Br11Nb4Rb [Pmma] by HSE06 -> computed minimum vertical gap between the valence and conduction bands 1.16 eV, computed E_gap with SO coupling 1.10 eV
Cs3NaZn2H8 [P-3m1] by HSE06 -> computed minimum vertical gap between the valence and conduction bands 4.80 eV, computed E_gap with SO coupling 4.80 eV
KMg2MoF8 [C2/m] by HSE06 -> computed minimum vertical gap between the valence and conduction bands 4.66 eV
Cl6GdTm [C2] by r2SCAN+rVV10 (remark: 4f levels left out) -> computed minimum vertical gap between the valence and conduction bands 4.24 eV
GaK2Sb2 [Pnma] by r2SCAN+rVV10 -> computed minimum vertical gap between the valence and conduction bands 1.30 eV, computed E_gap with SO coupling 1.23 eV
CrKLiO4 [Pna21] by r2SCAN -> computed minimum vertical gap between the valence and conduction bands 3.12 eV
BaCrO4 [P21/c] by HSE06 -> computed minimum vertical gap between the valence and conduction bands 4.41 eV, computed E_gap with SO coupling 4.37 eV [experiment: BaCrO4 (Pnma): band gap 2.63 eV (powder, UV-visible diffuse reflectance)]
Eu3O8V2 [C2] by HSE06 -> computed minimum vertical gap between the valence and conduction bands 1.38 eV